Calculated properties

## trigonal CuScNF in P3m1
WC results
calculated direct band gap: 1.349 eV

## willemite-II silicon nitride
PBE0@PBE results
calculated direct band gap: 6.382 eV
expt.: Si3N4 (c (cubic), Fd-3m): band gap 4.8 eV

## monoclinic tantala in Cm, +1.6% uniaxial strain along [001]
r2SCAN results
calculated direct band gap: 3.504 eV
expt.: unstrained Ta2O5 (Amm2): band gap 4.0 eV (powder, diffuse reflectance)

## orthorhombic ScLuTa2O8 in Imm2
HSE06 results
calculated direct band gap: 4.955 eV

## spinel CdGa2O4 in Fd-3m, +2% uniaxial strain along [110]
LDA results
calculated direct band gap: 1.447 eV
expt.: unstrained CdGa2O4 (Fd-3m): band gap 3.5 eV (powder, diffuse reflectance)

## hexagonal WSeTe in P-6m2
vdW-DF results
calculated direct band gap: 0.260 eV

## PbSnO2, sheet, +4% biaxial strain in its plane
PBE0@PBE results
calculated direct band gap: 3.790 eV

## monoclinic Sn2CSiO8 in C2
revPBE+D3(BJ) results
calculated direct band gap: 2.618 eV

## rhombohedral CaZnF2I2 in R-3m
PBE0@PBE results
calculated direct band gap: 5.560 eV

## cubic Na3OCl in Pm-3m
PBE+D3 results
calculated direct band gap: 2.118 eV

## Ge2SSe, two-dimensional crystal
PBEsol results
calculated direct band gap: 1.052 eV

## rhombohedral ZnHgTe2 in R3m, +2% biaxial strain in the (0001) plane, other dimensions held
LDA results
remark: doubtful: the gap is so narrow that the bands may be crossed or inverted
calculated direct band gap: 0.019 eV

## SnGe3S4 in Pm
HSE03 results
calculated direct band gap: 1.644 eV
expt.: Ge0.75Sn0.25S (Pnma): smallest direct gap 1.43 eV (nanostructure, diffuse reflectance)

## MgSnGe2O4 in I4mm
r2SCAN results
calculated direct band gap: 1.690 eV

## orthorhombic HZO in Cmmm, at 8 GPa
HSE06@PBE results
calculated direct band gap: 5.774 eV

## Pb2Se2VO8Cl in P21, at 6 GPa
HSE06 results
calculated direct band gap: 2.098 eV